1. layered perovskite O4Sr2Ti, +2.25% shear strain between [001] and [110]: PBEsol calculated Eg^dir 2.096 eV
2. InN4Sc2Y (Pmm2), +2% biaxial strain in the (010) plane, other dimensions held: HSE06 calculated Eg^dir 1.768 eV
3. rutile MgF2 (P42/mnm), started as rutile: evGW0@r2SCAN calculated Eg^dir 12.38 eV; vs lab value: band gap = 12.2 eV
4. Cd3Hg3S2Se4 (P3m1): HISS calculated Eg^dir 0.799 eV
5. GeO8Ti3 (P-4m2): HSE06 calculated Eg^dir 3.944 eV
6. B3P2Sb (Imm2), at 2 GPa: HSE06 calculated Eg^dir 1.432 eV
7. Al3CuP2S2 (P-4m2): HSE12 calculated Eg^dir 2.586 eV
8. HfMgO6Sc2 (R-3): DD-PBE0+SOC calculated Eg^dir 7.381 eV
9. Be3HgS2Se2 (Pmm2): HISS calculated Eg^dir 2.821 eV
10. Br2NbTe2 (P-1): HSE06+D3(BJ) calculated Eg^dir 1.043 eV, VRH shear modulus G 19.16 GPa, Young's modulus (Voigt–Reuss–Hill average) 48.15 GPa, ν (Hill average) 0.256
11. Hf2S3Se5Zr2 (P3m1), -1.5% biaxial strain in the (0001) plane: HSE06+D3(BJ) calculated Eg^dir 1.537 eV, energy relative to the unstrained structure 5.349 meV/atom, average in-plane stress (tensile positive) -2.578 GPa
12. AsBe2N3 (Cmc21), at 10 GPa: DD-RSH-CAM calculated Eg^dir 6.407 eV
13. Rb2S2Te (Cmc21), +1% biaxial strain in the (001) plane: B3PW91 calculated Eg^dir 2.369 eV
14. ordered In0.75Al0.25Bi (P-4m2), on the lattice of In3AlSb4: B1WC (remark: doubtful: the run may have ended in a false, metastable or unconverged electronic or spin state) calculated Eg^dir 0.414 eV
15. FH4K5 (R-3m), +2.4% shear strain between [0001] and [11-20]: mTASK calculated Eg^dir 8.889 eV
16. ordered Hg0.2Zn0.8Te (R3m), at 2 GPa: DD-r2SCANH+SOC calculated Eg^dir 1.300 eV
17. O2S3Sb2Sr2 (C2/m): LDA calculated Eg^dir 1.090 eV; vs lab value: O2S3Sb2Sr2 (P21/c): band gap = 2.44 eV (powder, diffuse reflectance)
18. HfO8TiZr2 (I-42m), -1% biaxial strain in the (001) plane: HSE06 calculated Eg^dir 5.476 eV, energy relative to the unstrained structure 3.723 meV/atom, average in-plane stress (tensile positive) -5.526 GPa
19. GaHf2Pt2Sb (I-42d): r2SCAN+D3(BJ) calculated Eg^dir 1.132 eV
20. O5SbTa (P4/n): DD-r2SCANH+SOC calculated Eg^dir 5.298 eV
21. P3RbZn4 (R-3m): M06 calculated Eg^dir 1.948 eV
22. Al2B3N5 (I-4m2): PBEsol calculated Eg^dir 3.142 eV
23. In3GaAsPSb2 (Cm), -1% biaxial strain in the (001) plane: HISS calculated Eg^dir 0.522 eV, energy relative to the unstrained structure 1.906 meV/atom, average in-plane stress (tensile positive) -1.091 GPa
24. AlLuO8Ta2 (Cmmm), on the lattice of ScAlTa2O8: WC calculated Eg^dir 2.318 eV